First-principles data

La3GaP4 (P21/m) | r2SCAN+rVV10 | volume 24.3 Å³/atom
AgFeO4Se (P-1) | r2SCAN+U+rVV10 | volume 14.0 Å³/atom
Ag2FO (Pmma) | r2SCAN meta-GGA | volume 14.7 Å³/atom
CoCuF3 (P-1) | r2SCAN+U | volume 11.7 Å³/atom
RhTiS3 (P-1), no spin | r2SCAN+rVV10 | volume 16.4 Å³/atom
AcS3Sb (P21/c) | r2SCAN+rVV10 | volume 26.3 Å³/atom
spinel Ge3N4 | r2SCAN meta-GGA | volume 9.9 Å³/atom
B29Ba5O4 (C2) | r2SCAN meta-GGA | volume 11.0 Å³/atom
Be2MgP2 (P-3m1) | SCAN | volume 14.2 Å³/atom
MoSn2Te5 (P-3m1) | r2SCAN+rVV10 | volume 30.3 Å³/atom
Hf2CuSi3 (Pmmn) | r2SCAN meta-GGA | volume 15.6 Å³/atom
GeO7W2 (C2) | r2SCAN+U+rVV10 | volume 10.7 Å³/atom
Ba3O9Sc4 (P63/m) | HSE06 hybrid DFT | volume 14.5 Å³/atom
Se7Sn3 (C2/m) | r2SCAN+rVV10 | volume 27.0 Å³/atom
Mo2O8Zr (C2/m) | r2SCAN+rVV10 | volume 14.3 Å³/atom; vs lab value: Mo2O8Zr (C2/c): volume = 13.00 Å³/atom (diffraction)
Bi2CuO6Y (Pbca), no spin | r2SCAN+rVV10 | volume 14.3 Å³/atom
AgCuHgS4Si (I-4) | r2SCAN meta-GGA | volume 20.7 Å³/atom
CuTe (P-3m1), no spin | r2SCAN+rVV10 | volume 24.0 Å³/atom; vs lab value: CuTe (Pmmn): volume = 21.37 Å³/atom (diffraction)
Cu4AlP2 (Amm2) | r2SCAN+rVV10 | volume 14.7 Å³/atom
BN2O6P3 (C2) | r2SCAN+rVV10 | volume 10.9 Å³/atom
MgPNS2 (P41) | r2SCAN+rVV10 | volume 23.0 Å³/atom
FeHf2N5Zr (P63/mmc) | r2SCAN meta-GGA | volume 12.2 Å³/atom
PtSe4Y2 (C2/m) | r2SCAN+rVV10 | volume 23.7 Å³/atom
OSnSr (P3m1) | r2SCAN meta-GGA | volume 21.2 Å³/atom
V2MoSe6 (P63/mmc) | vdW-DF-cx | volume 19.7 Å³/atom
Al2Mg3Sb2 (R-3m) | r2SCAN+rVV10 | volume 23.2 Å³/atom
Cr2Zn (I4/mmm) | r2SCAN meta-GGA | volume 13.7 Å³/atom
VFe2B4 (Immm) | r2SCAN meta-GGA | volume 8.0 Å³/atom
Ga2O4Ti (P2/m) | r2SCAN meta-GGA | volume 12.9 Å³/atom
Bi3O8Ta (P-1) | r2SCAN meta-GGA | volume 14.4 Å³/atom
Zn3O2(TeO3) (P21), no spin | r2SCAN+rVV10 | volume 14.1 Å³/atom
SrAlSbO4 (Pccn) | r2SCAN meta-GGA | volume 15.7 Å³/atom